Simulation summary

| formula | space group | case | functional | result | experimental value |
|---|---|---|---|---|---|
| Cs2HgTe2 | I4/mmm | - | GW (G₀W₀@PBEsol) | theoretical min. direct gap 3.177 eV; median photon energy of the optical transitions 6.390 eV | - |
| SrHfO3 | R-3 | +2% biaxial strain in the (0001) plane | TPSSh | theoretical min. direct gap 5.467 eV | SrHfO3 (Pnma): band gap = 6.1 eV (film, spectroscopic ellipsometry) |
| CsKAg2Te2 | P-3m1 | - | HSE06 | theoretical min. direct gap 1.498 eV | - |
| LiAgPb2I6 | R3 | at 4 GPa | DSH | theoretical min. direct gap 3.609 eV | - |
| half-Heusler ZrRhSb | - | - | PBEsol | theoretical min. direct gap 2.107 eV | - |
| Zn3HgW2O8 | P1 | -1.2% uniaxial strain along [001] | r²SCAN | theoretical min. direct gap 1.554 eV | - |
| Cd4ZnSeTe4 | I-4m2 | -0.75% biaxial strain in the (001) plane | r²SCAN0 | theoretical min. direct gap 2.368 eV | - |
| zinc blende ZnS | F-43m | -2% biaxial strain in the (110) plane | GW (G₀W₀@HSE06) | theoretical min. direct gap 3.899 eV | unstrained ZnS (zincblende, F-43m): band gap = 3.8 eV (direct) |
| HfSn2S5Se | P3m1 | - | r²SCAN+D3(BJ) | theoretical min. direct gap 1.603 eV | - |
| BaTa2O6 | P4/mmm | - | HSE06 | theoretical min. direct gap 3.965 eV | BaTa2O6 (tetragonal, P4/mbm): band gap = 3.8 eV |
| In2Te3 | I41md | - | HSE06 | theoretical min. direct gap 2.050 eV | In2Te3 (F-43m): smallest direct gap = 1.14 eV (298 K) |
| Ba2CdTe2F2 | P-4m2 | on the lattice of Ba2ZnTe2F2 | HSE06 | theoretical min. direct gap 2.713 eV | - |
| Ba4Y3LuO10 | Cm | -2% biaxial strain in the (010) plane | LDA | theoretical min. direct gap 2.435 eV | - |
| CdSbP | I212121 | - | HSE06 | theoretical min. direct gap 1.460 eV | - |
| Mg3Zn3S2Te3Se | Cm | -2% uniaxial strain along [010] | HSE06 | theoretical min. direct gap 2.327 eV | - |
| Ga2Al3N5 | I4/mmm | +3.6% shear strain between [110] and [001] | HSE06 | theoretical min. direct gap 4.086 eV | Al0.6Ga0.4N (alloy, wurtzite, P63mc): band gap = 4.72 eV (film, 295 K, optical transmission) |